CaZnGe2O6 (C2/c): calculated and measured properties

Volume
- calculated, r²SCAN: 13.34 Å³/atom
- lab: 12.01 Å³/atom (298 K, diffraction)

Highest zone-center phonon (calculated without LO-TO splitting)
- calculated, r²SCAN: 875 cm⁻¹
- lab: 850.6 cm⁻¹ (polycrystal, 298 K, Raman spectroscopy)